r2SCAN meta-GGA gives Li2PdH4 (I4/mmm, No. 139) a single-crystal elastic constant C33 of 68.90 GPa, a single-crystal elastic constant C44 of 3.36 GPa and a Poisson's ratio ν_H in the Hill approximation of 0.328.
DFT (PBE) predicts that HfNiSi2 (Pmn21, No. 31) (-0.75% uniaxial deformation along [100]) has a distance from Ni to its farthest first-shell neighbor of 2.624 Å and a mean lateral strain ε_lat of 0.287 %.
revPBE gives NbW2Mo (C2/m, No. 12) (ordered, space group C2/m, 67% unlike pairs) a computed bandgap energy of 0.00 eV.
PW91 predicts that PtGa (P4/mmm, No. 123) has a DOS within ~0.4 eV of E_F of 0.336 states/eV per atom.
rev-vdW-DF2 gives In3AlB2N6 (Amm2, No. 38) a mass density of 4.332 g/cc, a mean distance to the closest neighbouring atom of 1.773 Å, a lattice parameter a of 6.069 Å, a b-axis lattice constant of 2.927 Å, a unit cell dimension c of 20.59 Å and a ⟨d⟩ from the In site to its 3 NNs of 2.030 Å.
r2SCAN meta-GGA predicts that Mo3InTe3 (P63/m, No. 176) ((0001) biaxial strain, ε = -3%) has a lattice parameter a of 9.329 Å, a unit cell dimension c of 4.627 Å, a mass density of 7.480 g/cc, a mean distance to the closest neighbouring atom of 2.823 Å, a minimum first-shell distance around Mo of 2.628 Å and a distance from Mo to its farthest first-shell neighbor of 2.886 Å. As measured, unstrained Mo3InTe3 (Tl2Mo6Se6 type, P63/m) has a = 9.326, c = 4.59 Å (powder, X-ray diffraction).
DFT (PBE) predicts that SiC (P3m1, No. 156) (+3% uniaxial deformation along [0001]) has a m_e* of 0.35 m_e. In experiments on unstrained SiC (alpha, wurtzite, P63mc), the electron mass is 0.6 m_e (300 K).
CHGNet 0.3.0+D3(BJ) (machine-learned potential) predicts that GaAl2N3 (P3m1) (remark: without LO-TO splitting) has a top zone-centre optical mode of 718 cm⁻¹.
HSE06@PBE predicts that GeSi5 (Imm2, No. 44) (under an applied pressure of 2 GPa) has a computed bandgap energy of 1.07 eV.
PET-OMat-S (machine-learned potential) gives Zr5Sn3 (P63/mcm, No. 193) a G_VRH of 48.15 GPa, a Young's modulus (Voigt–Reuss–Hill average) of 124.5 GPa, a single-crystal elastic constant C11 of 179.2 GPa, a single-crystal elastic constant C12 of 98.22 GPa, a single-crystal elastic constant C13 of 40.38 GPa and a single-crystal elastic constant C33 of 187.9 GPa.
MACE-MPA-0 (machine-learned potential) gives a freestanding sheet of CuPbO2 (remark: without LO-TO splitting) a top zone-centre optical mode of 486 cm⁻¹.
r2SCAN meta-GGA predicts that KYHf2O6 (Fm-3m, No. 225) (remark: doubtful: it includes the strain energy of another functional's geometry) has a ΔH_f of -3.39 eV per atom.
rVV10 gives ordered W0.5Mo0.5Te2 (Pmmn, No. 59) (-1.5% uniaxial deformation along [001]) a strain energy of 2.082 meV per atom and a tension-positive uniaxial stress of -1.696 GPa.
DFT (PBEsol) gives HfZr2TiO8 (P-42m, No. 111) (under an applied pressure of 5 GPa) a computed lowest direct band-gap energy E_dir of 3.460 eV.
DFT-LDA gives GeSi5C6 (P3m1, No. 156) a V/N of 10.5 Å^3/atom.
DFT (PBEsol) predicts that rocksalt AlN has a computed lowest direct band-gap energy E_dir of 5.653 eV. Experiment gives AlN (F-43m) a smallest direct gap of 5.93 eV (film, spectroscopic ellipsometry).
PBE+D3(BJ) predicts that MoReS4 (P-3m1) has a V/N of 17.0 Å^3/atom.
HSE06 hybrid DFT predicts that VNbO4 (Cmmm, No. 65) (-3% uniaxial deformation along [100]) has a largest on-site spin moment of 1.484 μB.
DFT (PBEsol) predicts that SrLaGaO4 (I4mm, No. 107) ((110) biaxial strain, ε = -0.75%) (remark: doubtful) has an orientationally averaged effective hole mass (harmonic average) of 2.203 m_e.
DFT (PBEsol) gives ZrHfMo4N6 (P-3m1, No. 164) a DOS within ~0.4 eV of E_F of 0.346 states/eV per atom.
PBE+D3 predicts that ordered In0.5Ga0.5N (P3m1, No. 156) has a V/N of 13.9 Å^3/atom.
DFT (PBEsol) gives ordered Ta1.5Nb0.5O5 (Pm, No. 6) ((001) in-plane biaxial strain of +2%, no out-of-plane cell relaxation) a strain energy of 13.04 meV per atom and an average in-plane normal stress (+ tensile, − compressive) of 7.630 GPa.
MACE-MPA-0 (machine-learned potential) predicts that BaCaTi2O6 (P4/mmm, No. 123) (ε = +2.25% along [100], all other strain components zero) has a strain energy of 5.404 meV per atom and a tension-positive uniaxial stress of 5.950 GPa.
PET-OMAD-S (machine-learned potential) gives wurtzite CdO (P63mc) an incompressibility of 102 GPa. In the lab, CdO (Fm-3m) shows a bulk modulus of 147 GPa (powder, high-pressure X-ray diffraction).
rev-vdW-DF2 predicts that Ge2As2Te5 (P-3m1, No. 164) ((0001) biaxial strain, ε = -3%) has a strain perpendicular to the (0001) plane of 3.514 %.
HSE06 hybrid DFT gives Mg2HfGeO6 (R3, No. 146) a computed bandgap energy of 5.51 eV.
DFT-LDA gives Ir2Cu3Al3 (P-6m2, No. 187) a V/N of 14.1 Å^3/atom.
PET-OMat-S (machine-learned potential) gives MnPtNi6 (P4/mmm, No. 123) (remark: without LO-TO splitting) a top zone-centre optical mode of 272 cm⁻¹.
r2SCAN meta-GGA gives HfTi6N7 (C2/m) (-2.4% uniaxial strain along [001]) a V/N of 9.7 Å^3/atom.
GFN1-xTB (tight binding) gives Ga2AlAs3 (I-4m2, No. 119) a V/N of 23.2 Å^3/atom.
MACE-MPA-0 (machine-learned potential) predicts that Cu3Ag3Sn2 (P4mm, No. 99) ((001) in-plane biaxial strain of -4.5%, no out-of-plane cell relaxation) has a strain energy of 45.49 meV per atom and an average in-plane normal stress (+ tensile, − compressive) of -10.86 GPa.
SevenNet-l3i5 (machine-learned potential) gives SrZrI2 (P-3m1, No. 164) a single-crystal elastic constant C44 of 29.29 GPa, a Poisson's ratio ν_H in the Hill approximation of 0.268, a longitudinal sound velocity v_l (polycrystalline) of 3.500 km s⁻¹, a transverse elastic wave velocity in the polycrystal of 1.970 km s⁻¹ and a Debye temperature Θ_D from the average sound velocity of 210.0 K.